PBEsol gives a (0 0 1) slab of orthorhombic Hf2TiN3 (#71) (4.7 Å thick film) a work function of 3.65 eV.

HSE06@PBE gives the (100) surface of Ag3PS4 (Pmn21) (7.5 Å film) a theoretical band gap of 3.26 eV. In experiments on bulk Ag3PS4 (Pmn21), the band gap is 2.43 eV (powder, diffuse reflectance).

PBE predicts that Ta2NbVO10 (Pm) (remark: doubtful: it includes the strain energy of another functional's geometry) has an energy of mixing from TaVO5 and TaNbO5 in the Pmn21 structure of 2.004 meV/atom.

HSE06@PBE predicts that trigonal ordered AlP0.5As0.5 (#156) has a theoretical smallest direct gap of 2.598 eV.